When the (021) face of Ag10CaZn2 in Fmmm, orthorhombic is calculated with r2SCAN meta-GGA, the E_vac − EF is 4.02 eV.
When Al2Si2O7 in P21/c is calculated with r2SCAN meta-GGA, the κL along the highest-κ direction at 300 K (r2SCAN, BTE) is 21.19 W/m-K.
When Cu2Ga2S3Se in C2, monoclinic is calculated with HSE06 hybrid DFT, the theoretical smallest valence-to-conduction band separation at the same k-point is 1.94 eV. As measured, CuGaS1.5Se0.5 (alloy, I-42d) has a band gap of 2.29 eV (experimental value quoted from Samanta).
We ran r2SCAN+rVV10 on Ni3Si in Pm-3m and found that its net magnetization is 0.00 Bohr magnetons per atom.
When Ta3Te2 in I4/mmm, tetragonal is calculated with r2SCAN, for the best-conducting or the mean polarisation (remark: above a zero of ε1 at 0.98 eV that is too damped to count), the lowest plasmon energy for the electric field along the most conductive direction or averaged over directions is 20.24 eV.
We ran HSE06 hybrid DFT on GeTa2O6 in C2/c and found that its net magnetization is 0.00 Bohr magnetons per atom.
We ran r2SCAN meta-GGA on Cs6F16Ni5 in Cmce, orthorhombic and found that its density is 4.82 g cm⁻³, its energy above the convex hull of competing phases is 2 meV per atom and its cohesive energy is 4.15 eV atom⁻¹.
We ran G0W0@r2SCAN (with r2SCAN's spin-orbit coupling added) on PbFCl-type lanthanum sulfofluoride and found that its theoretical energy of the minimum direct gap above Eg in G₀W₀ with SO coupling is 0.00 eV.